DFT results

At the PET-OMat-S (machine-learned potential) level, Fe6IrRh2Au3 (C2/m) shows a bulk modulus K of 151 GPa. At the PET-OMAD-S (machine-learned potential) level, alpha-AgGaO2 (R-3m) shows a bulk modulus K of 148 GPa. Measurements on it find a bulk modulus of 169 GPa (3-layer polytype, powder, synchrotron XRD to 9.7 GPa). At the PET-OMat-S (machine-learned potential) level, Al4GaAs5 (Imm2) shows a bulk modulus K of 65 GPa. At the PBEsol level, InB3N4 (Pm) shows a bulk modulus K of 216 GPa. According to PBEsol, Sc3CoPt2 (P4/mmm) has a bulk modulus K of 142 GPa. At the HSE12s level, ScAg2GaS4 (I-4) shows a bulk modulus K of 60 GPa. According to r2SCAN, MnInAl (P42/mmc) (remark: not the ground state; doubtful) has a bulk modulus K of 65 GPa. According to HSE06, InAl5P6 (C222) has a bulk modulus K of 87 GPa. At the PET-OMat-S (machine-learned potential) level, Cd2Zn5S5Te2 (R3m) shows a bulk modulus K of 53 GPa. According to PBEsol, MgTiPd2 (Fm-3m) has a bulk modulus K of 141 GPa. According to PBEsol, ZrIrP (F-43m) has a bulk modulus K of 184 GPa. According to PBEsol, TiMnPt2 (I4/mmm) has a bulk modulus K of 209 GPa. At the PBEsol level, LuSc2S4 (C2/m) shows a bulk modulus K of 68 GPa. According to PBEsol, Pb2CdSnSe4 (R3m) has a bulk modulus K of 58 GPa. According to MACE-MPA-0 (machine-learned potential), Y2NiPtC (P4/mmm) has a bulk modulus K of 116 GPa. According to SevenNet-l3i5 (machine-learned potential), Mg3Zn3SnO8 (C2/m) has a bulk modulus K of 130 GPa.